Simulation summary

We ran HSE06 hybrid DFT on stannite copper cadmium tin sulphide [I-42m] and found that its computed minimum direct energy gap is 1.19 eV, its density ρ is 4.69 g/cc and its decomposition energy (negative if stable) is -16 meV atom⁻¹. When it is measured, the optical gap is 1.37 eV and the density is 4.77 g/cm³ (tetragonal, calculated from X-ray cell).
We ran r2SCAN+rVV10, for the best-conducting or the mean polarisation on Hf1 Nb1 Sn1 [I4/mmm] (remark: above a zero of ε1 at 1.19 eV that is too damped to count) and found that its energy ħω_pl of the lowest plasma resonance (highest-conductivity or mean polarisation) is 18.01 eV.
We ran r2SCAN+rVV10 on Sc5SbTe4 [I4/m] and found that its V/N is 25 Å^3/atom.
When Mn3 Pd1 S6 [C2/m] is calculated with HSE06 hybrid DFT, the computed E_gap is 0.9 eV.
When As1 N1 Th1 Zn1 [P4/nmm] (temperature: 300, grain: 20, mass of: N, mass: 28.0) is calculated with Boltzmann equation in r2SCAN, with N's mass set to 28, the relative coherence contribution to the lattice thermal conductivity at 300 K (BTE, r2SCAN, one element's mass changed) is 2.00 %, the four-phonon scattering fraction for heat-carrying modes at 300 K from the Boltzmann transport equation with r2SCAN and an altered atomic mass for one element is 6.0 %, the phonon MFP at 50% κL accumulation at 300 K from the r2SCAN BTE with the atomic mass of one element modified is 25.9 nm, the κL along a at 300 K (BTE, r2SCAN, one element's mass modified) is 9.51 W/m-K, the b-direction κph at 300 K from the Peierls–Boltzmann equation at the r²SCAN level, with one element assigned a different atomic mass is 9.51 W/m-K and the c-axis lattice thermal conductivity at 300 K from the Boltzmann transport equation in r2SCAN with the atomic mass of one element altered is 2.28 W/m-K.
When Pm1 Zn3 [P63/mmc] is calculated with r2SCAN meta-GGA, the G is 18 GPa and the tensile modulus is 49 GPa.
We ran r2SCAN+rVV10 on Fe5 Sn1 [P-3m1] and found that its density ρ is 8.48 g/cc, its decomposition energy (negative if stable) is 32 meV atom⁻¹, its cohesive energy is 4.65 eV/atom and its electronic density of states at the Fermi level N(EF) is 0.54 per eV per atom.
When Ca1 Pb3 Se4(010) [Cmmm] is calculated with r2SCAN meta-GGA, the specific surface energy is 0.3 J m-2.
When Al2 C1 S1 [I-42d] is calculated with r2SCAN meta-GGA, the incompressibility is 121 GPa.
When NiCoV4O12 [C2] is calculated with r2SCAN+U (remark: without LO-TO splitting), the highest optical phonon frequency at Γ is 969 cm^-1.
We ran r2SCAN meta-GGA on Ag2GeS3 [Cmc21] and found that its V/N is 22 Å^3/atom. In experiments on Ag2GeS3 (Cmc21), the volume is 22.06 Å³/atom (diffraction).
We ran r2SCAN meta-GGA on Ca1 Cd3 O4 [Cmmm] and found that its electronic contribution to the dielectric constant from r2SCAN is 5.02.